DFT results

| crystal | symmetry | functional | remark | result | experiment |
|---|---|---|---|---|---|
| BiOF | Pnma | HSE06 | - | calculated E_gap 4.63 eV | BiOF (P4/nmm): band gap = 3.6 eV (direct) |
| Ba₂MgOsO₆ | Fm3̄m | r²SCAN | - | energy released on CO₂ uptake 1.24 eV per molecule; gravimetric CO₂ uptake in the first step 15.0 % | - |
| YMgCu₄ | F4̄3m | r²SCAN | - | enthalpy of formation -0.22 eV per atom | - |
| Ba2NiNbO6 | Fm-3m | r2SCAN+U | - | enthalpy of formation -2.69 eV per atom | - |
| V2IrB2 | Cmmm | r²SCAN | - | enthalpy of formation -0.75 eV per atom | - |
| KNa₂VO₄ | Pmn2₁ | r²SCAN | - | enthalpy of formation -2.36 eV per atom | - |
| FeCo2Al3 | P4/mmm | r²SCAN | - | net spin moment 0.00 μ_B/atom | - |
| CaCo₂ | P6₃/mmc | GGA-PBE | - | atomic volume 15.7 Å³ per atom | - |
| CsIF | I4/mmm | HSE06 | - | calculated E_gap 2.79 eV | - |
| MgIrO₃ | R3̄ | r²SCAN | the magnetic order is undecided | net spin moment 0.20 μ_B/atom | - |
| Lu3O4F | R-3m | GGA-PBE | - | enthalpy of formation -3.48 eV per atom | - |
| SiTe₄ | R3̄m | PBE+D3 | - | density 6.55 g/cm³; Fermi-level density of states 0.36 per eV per atom | - |
| MnBr₂ | Cm | r2SCAN+rVV10 | - | maximum local magnetic moment 4.44 Bohr magnetons; saturation magnetization 0.36 T; FM stabilisation energy against the most favourable competing order -32 meV per magnetic atom | MnBr2 (CdI2 type, P-3m1): ordered moment = 5 μB (for Mn) |
| InCr₃S₆ | R3̄ | HSE06 | - | band gap narrowing due to parallel spin alignment (HSE06) 0.21 eV; HSE06 band gap in the ferromagnetic state 1.59 eV | - |
| FeO2 | P-31m | r2SCAN+U | - | atomic volume 9.7 Å³ per atom | FeO2 (P1): volume = 14.21 Å³/atom (diffraction) |
| L12 HfPt₃ | Pm3̄m | r²SCAN | - | enthalpy of formation -1.15 eV per atom | HfPt3 (P63/mmc): formation enthalpy = -513 kJ/mol (298 K) |
| BaNiO₂ | Cmcm | r2SCAN+U | - | atomic volume 17.4 Å³ per atom | volume = 15.58 Å³/atom (diffraction) |
| ZnCo₃O₄ | Pm | r2SCAN+U | - | maximum local magnetic moment 2.47 Bohr magnetons; saturation magnetization 0.00 T; FM stabilisation energy against the most favourable competing order -45 meV per magnetic atom | - |
| CrOs₄ | P6₃/mmc | r²SCAN | - | maximum local magnetic moment 2.43 Bohr magnetons; saturation magnetization 0.00 T; absolute value of the spin polarization at E_F 0.0 %; FM stabilisation energy against the most favourable competing order -154 meV per magnetic atom | - |
| Na₂MnFeH₆ | R3m | GGA-PBE | - | density 2.73 g/cm³; decomposition energy (negative if stable) 87 meV per atom; energy of cohesion 2.48 eV per atom | - |
| La₃FeSb₆ | C222 | r²SCAN | - | enthalpy of formation -0.89 eV per atom | - |
| KMgAs | P4/nmm | r2SCAN+rVV10 | - | net spin moment 0.00 μ_B/atom | - |
| ThCr2Si2-type TlCo₂Se₂ | - | r2SCAN+rVV10 | - | atomic volume 20.3 Å³ per atom | volume = 19.73 Å³/atom (diffraction) |
| Na₂Ag₂O₃ | C2/m | r²SCAN | - | net spin moment 0.00 μ_B/atom | - |
| LuNiSn | P6̄2m | GGA-PBE | - | density 10.09 g/cm³; decomposition energy (negative if stable) -61 meV per atom; energy of cohesion 4.67 eV per atom; Fermi-level density of states 0.44 per eV per atom | - |
| La₂GeBr₂ | P3̄m1 | GGA-PBE | - | enthalpy of formation -1.54 eV per atom | - |
| InAcO₃ | Pnma | r²SCAN | - | net spin moment 0.00 μ_B/atom | - |
| LiAu₅O₈ | P4̄m2 | r²SCAN | - | enthalpy of formation -0.32 eV per atom | - |
| AlMoO4 | C2/m | r2SCAN+U | - | net spin moment 0.00 μ_B/atom | - |
| Sm3Pd3Bi4 | I-43d | r²SCAN | - | density 10.56 g/cm³; decomposition energy (negative if stable) 98 meV per atom; Fermi-level density of states 0.66 per eV per atom | - |
| Ba₄Co₂S₄I₅ | I4/m | r2SCAN+rVV10 | the magnetic order is undecided | maximum local magnetic moment 2.17 Bohr magnetons; saturation magnetization 0.02 T | - |
| Mg₂P₂Se₆ | R3̄ | HSE06+D3 | - | calculated E_g^dir 3.00 eV; density 4.33 g/cm³; decomposition energy (negative if stable) -91 meV per atom | - |